First-principles data

Formula & Symmetry & Case & Method & Remark & Result & lab value \\
\hline
tetragonal InAl3Sb4 & No. 121 & neutral point defect In(Al) (site 2 of 2), simulation box of 32 atoms & HSE06 & - & calculated maximum gap around the Fermi energy 1.505 eV; calculated energy of the lowest unoccupied state relative to the highest occupied state 1.505 eV & - \\
cubic perovskite BaZrO3 & - & point defect Ir(Zr), 1 in every 8 substituted & HSE06 & - & calculated maximum gap around the Fermi energy 2.088 eV; calculated energy of the lowest unoccupied state relative to the highest occupied state 1.349 eV; total spin moment per cell 1 μ_B; largest atomic spin magnetic moment 0.703 μ_B & undoped BaZrO3 (cubic perovskite, Pm-3m): band gap = 4.8 eV (powder, UV-visible spectroscopy) \\
CuAlSTe & I212121 & As substituting for S, 1 in 8 & HSE06 & - & calculated maximum gap around the Fermi energy 1.524 eV; calculated energy of the lowest unoccupied state relative to the highest occupied state 0.000 eV & - \\
orthorhombic GeAl2O4 & No. 40 & - & HSE06 & - & calculated maximum gap around the Fermi energy 5.292 eV; calculated energy of the lowest unoccupied state relative to the highest occupied state 5.292 eV & - \\
orthorhombic K2TiO3 & No. 63 & - & vdW-DF2 & - & calculated maximum gap around the Fermi energy 3.567 eV; calculated energy of the lowest unoccupied state relative to the highest occupied state 3.567 eV & - \\
YCuSe2 & P21/c & Zr substituting for Y, 1 in 8 & HISS & doubtful & calculated maximum gap around the Fermi energy 1.389 eV & - \\
trigonal InGa2Al5N8 & No. 156 & - & r²SCAN & - & calculated maximum gap around the Fermi energy 1.869 eV; calculated energy of the lowest unoccupied state relative to the highest occupied state 1.869 eV & - \\
tetragonal Be2SeTe & No. 122 & point defect I(Se), 1 in every 16 substituted & r²SCAN & - & calculated maximum gap around the Fermi energy 2.520 eV; calculated energy of the lowest unoccupied state relative to the highest occupied state 0.000 eV & - \\